DFT results

| crystal | space group | system | method | remark | result | experimental value |
|---|---|---|---|---|---|---|
| rhombohedral In₂O₃ | - | biaxial ε_∥ = +2%, (0001) plane | PBE | without LO-TO splitting | ω_max(Γ) 542 cm^-1 | In2O3 (R-3c): highest zone-centre phonon 590 cm⁻¹ (the highest Raman-active mode, of Eg symmetry, at room temperature, by Raman scattering, on a powder) |
| GaPb3 | P63/mmc | +2% biaxial strain in the (0001) plane | MACE-MPA-0 (machine-learned potential) | - | strain energy E_s 3.224 meV atom⁻¹; average in-plane normal stress (+ tensile, − compressive) 0.841 GPa | - |
| monoclinic CoPtNi₂Si₄ | P2₁/m | biaxial ε_∥ = -0.8%, (001) plane | LDA (VWN) | - | average DOS within approximately ±0.4 eV of the Fermi level 0.309 states/eV per atom | - |
| Hf2Co12P7 | P-6 | spins alternating (0001) planes | LDA | - | net spin moment 0.16 Bohr magnetons per atom | - |
| hexagonal TiSiC₂ | P6₃mc | - | PET-OMAD-S (machine-learned potential) | - | elastic stiffness coefficient c44 53.00 GPa | - |
| orthorhombic RbO₄Cl | Cmcm | - | PBE0@PBE | - | computed min. direct gap 8.369 eV | - |
| Al2SeS | P-3m1 | P3m1 order with 0% unlike pairs | PET-MAD-S 1.6+D3(BJ) (machine-learned potential) | - | volume 23.2 Å3/atom | - |
| monoclinic TaNb₂VO₁₀ | Pm | under uniaxial strain of -1.5% in the [100] direction, other dimensions fixed | PBEsol | - | average nearest-neighbor distance 1.832 Å; shortest Ta nearest-neighbour distance 1.886 Å; d_max from Ta to its first coordination shell 2.169 Å | - |
| rhombohedral InAlSbAs | R3m | - | PET-MAD-S 1.6+D3(BJ) (machine-learned potential) | without LO-TO splitting | ω_max(Γ) 354 cm^-1 | - |
| rhombohedral ordered AlP₀.₅As₀.₅ | R3m | biaxial ε_∥ = +3%, (0001) plane | PBEsol | - | computed min. direct gap 1.583 eV | - |
| P | - | sheet | PBEsol | - | lowest optical-branch frequency at the BZ center (negative for an imaginary mode) 432.6 cm^-1 | - |
| InSbTe3 | - | sheet | PBE | doubtful | ionization potential (IP) 4.79 eV | - |